First-principles data

r2SCAN+rVV10 gives orthorhombic CuBi$_{2}$RbTe$_{4}$ (Cmcm) a volume of 33.5 Å³/atom.
GGA-PBE predicts that LaMgAg (P-62m) has a volume of 26.5 Å³/atom.
r2SCAN+D4 predicts that orthorhombic ZnSeO$_{3}$·H$_{2}$O (Ama2) has a volume of 11.0 Å³/atom.
r2SCAN meta-GGA predicts that LiBaLaWO6 (I-4) has a volume of 12.9 Å³/atom.
r2SCAN meta-GGA predicts that CoBe3 (I4/mmm) has a volume of 8.3 Å³/atom.
r2SCAN meta-GGA predicts that tetragonal PdF$_{4}$ (I4/mmm) has a volume of 12.6 Å³/atom. As measured, PdF4 (Fdd2) has a volume of 12.57 Å³/atom (diffraction).
GGA-PBE gives trigonal Ge$_{3}$Te$_{2}$S (P3m1) a volume of 25.6 Å³/atom.
r2SCAN+rVV10 gives RbAuSe2 (P4/mbm) a volume of 28.9 Å³/atom.